compound  functional  V/N [Å³/atom]  expt.
rutile niobium dioxide  SevenNet-0 (machine-learned potential)  12.2  NbO2 (I41/a): volume 11.69 Å³/atom (diffraction)